Computed values

In₄Pt₃IrSr₂ (space group P4̄m2)
functional: LDA
density of states within about 0.2 eV of the Fermi energy: 0.463 states/eV per atom

Ag₃Au (space group Pmm2)
functional: LDA
remark: doubtful: it includes the strain energy of another functional's geometry
formation energy from the elements: -0.02 eV per atom

Xe (space group P6₃/mmc)
functional: PET-OMAD-S+D3(BJ) (machine-learned potential)
mean atomic volume: 55.1 Å³ per atom

ZrTaN2 (space group Pmma), on the lattice of TaNbN2
functional: LAK
density of states within about 0.2 eV of the Fermi energy: 0.341 states/eV per atom

SiGe (space group P-4m2)
functional: r2SCAN
optical transition energy (median): 3.978 eV

NaSr2Fe2N3 (space group C2/c), -4.5% uniaxial strain along [100], other dimensions held
functional: r2SCAN
calculated bandgap: 0.86 eV

AlAu₄Ag₄ (space group Cm), -2% isotropic strain within the (001) plane
functional: PET-MAD-S 1.6 (machine-learned potential)
mean atomic volume: 17.1 Å³ per atom

PbGeSi (space group P-3m1), +1.2% biaxial strain in the (0001) plane
functional: r2SCAN
remark: doubtful
strain energy E_s: 1.507 meV atom⁻¹

WMoO6 (space group P3m1), P3m1 order with 67% unlike pairs
functional: r2SCAN
mean atomic volume: 14.1 Å³ per atom

ScYCs₂Te₄ (space group P3̄m1)
functional: PBEsol
mean atomic volume: 36.1 Å³ per atom

K2NiCl5 (space group I4mm)
functional: mBJ
calculated bandgap: 0.82 eV

WNb₁₁ (space group Immm), at 10 GPa
functional: GFN1-xTB (tight binding)
mean atomic volume: 17.4 Å³ per atom

Pt₂S₂SeTe (space group Cm)
functional: r2SCAN+rVV10
calculated bandgap: 0.00 eV

Al₃Ni₂ (space group I4/mmm), +1.2% [100] uniaxial strain
functional: PBEsol+DMFT
maximum dynamically screened moment of a d shell in the paramagnetic state: 0.013 μ_B
largest equal-time local magnetic moment of any d shell: 0.929 μ_B
mass enhancement m*/m: 1.106

Y₄AsN₂Se (space group P2/m)
functional: PET-MAD-S 1.6 (machine-learned potential)
formation energy from the elements: -1.87 eV per atom

Al₆Zn₂HfY₃ (space group R3m)
functional: PET-OMat-S (machine-learned potential)
mean atomic volume: 19.2 Å³ per atom

NaBSe₂ (space group I4̄2d)
functional: PBEsol
elastic stiffness coefficient c13: 36.35 GPa
elastic stiffness coefficient c33: 53.01 GPa
elastic stiffness coefficient c44: 30.82 GPa
Poisson's ratio from the Hill-averaged bulk and shear moduli: 0.344
longitudinal wave speed c_L in a polycrystal: 4.261 km s⁻¹
aggregate shear-wave velocity V_S: 2.076 km s⁻¹

Sc4Pt2PdLi (space group R-3m)
functional: PBEsol
mean atomic volume: 17.4 Å³ per atom

AlCoIrMn (space group P4/nmm)
functional: PBEsol
cell length a: 4.144 Å
cell parameter along the c axis: 5.818 Å
ρ: 11.07 g/cm^3
⟨d_NN⟩: 2.521 Å
shortest Al–X distance (X in the first shell): 2.537 Å
maximum first-shell bond length around aluminum: 2.553 Å

SnPb₂SrTe₃S (space group Pm), -1% [100] uniaxial strain
functional: r2SCAN
mean atomic volume: 33.6 Å³ per atom

perovskite NiKF₃ (space group Pm3̄m)
functional: WC
calculated bandgap: 1.40 eV
measured: band gap = 6.2 eV (cubic perovskite, approximate value)

FeMg₂H₆ (space group Fm3̄m)
functional: SCAN
mean atomic volume: 7.1 Å³ per atom
measured: volume = 7.38 Å³/atom (diffraction)

Te₂SeSO₈ (space group Cm), +0.5% [010] uniaxial strain
functional: PET-OMat-S (machine-learned potential)
strain energy E_s: 0.237 meV atom⁻¹
applied uniaxial stress (σ > 0 for tension): 0.956 GPa

Ru₂ScGeSi (space group I4mm)
functional: SevenNet-0 (machine-learned potential)
remark: without LO-TO splitting
top zone-centre optical mode: 359 cm⁻¹